GFN1-xTB (tight binding) run on zincblende AlAs (F-43m), -1% biaxial strain in the (001) plane (remark: without LO-TO splitting) finished: maximum zone-center phonon frequency (no LO-TO splitting) = 344 cm^-1 [measured: unstrained AlAs (zinc blende, F-43m): highest zone-centre phonon = 363 cm⁻¹ (Raman)]